First-principles data

crystal	space group	case	theory	volume [Å³/atom]	measured
BaMg2Sn2	P4/nmm	-	DFT-r2SCAN	29	-
Tl3Co4F13	I4/mmm	-	DFT-r2SCAN	13	-
Ca3Co5O10	Cm	-	r2SCAN+U	11	-
TlHg4F5	Cm	-	DFT-PBE	22	-
LuIrGa	Pnma	no spin	DFT-r2SCAN	18	-
LiPtAu2O4	P2/m	-	DFT-r2SCAN	12	-
ScIr3B2	P6/mmm	-	DFT-r2SCAN	13	-
Al(OH)F2·H2O	C2/m	-	r2SCAN+rVV10	8	-
K2Cd2MnS4	C2/c	-	DFT-r2SCAN	26	-
MgTi2Tc	Fm-3m	-	DFT-r2SCAN	16	-
Na2CuV2F14	C2	-	r2SCAN+U+rVV10	13	-
Ca2MgTeO6	P21/c	-	DFT-r2SCAN	12	-
TlAuI3	P21/c	-	r2SCAN+rVV10	37	-
YPt2In	P63/mmc	-	DFT-r2SCAN	20	-
orthorhombic perovskite BaZrS3	-	-	r2SCAN+rVV10	25	-
Fe3VO6	Pc	-	r2SCAN+U	10	-
Th3Os3Ir4B2	R3m	-	DFT-r2SCAN	16	-
Li4HgO3	P-1	-	DFT-r2SCAN	10	-
Th2Co15Al2	R-3m	-	DFT-r2SCAN	13	-
VTcCl6	R3	-	r2SCAN+U	24	-
YOI	P4/nmm	-	r2SCAN+rVV10	24	-
Ca8Sc2Pd30Ge5	R-3m	-	DFT-r2SCAN	18	-
YOs2Si2	I4/mmm	-	DFT-PBE	17	-
CuAsSe	Cmc21	-	r2SCAN+rVV10	21	CuAsSe (Pbcn): volume = 21.29 Å³/atom (diffraction)
Rb2Sb4S7	P21/c	-	r2SCAN+rVV10	28	volume = 28.39 Å³/atom (diffraction)
HgVF6	P-1	-	r2SCAN+rVV10	13	-
ZrBr2	R3m	-	optB86b-vdW	25	-
CsKCuP	Ama2	-	DFT-r2SCAN	30	-
Cs5Co3O8	C2	-	r2SCAN+U	21	-
PtAg3	R-3m	-	DFT-r2SCAN	17	-
MnV2O6	C2/m	-	PBE+U	14	-
ThNCl	P4/nmm	-	DFT-r2SCAN	20	-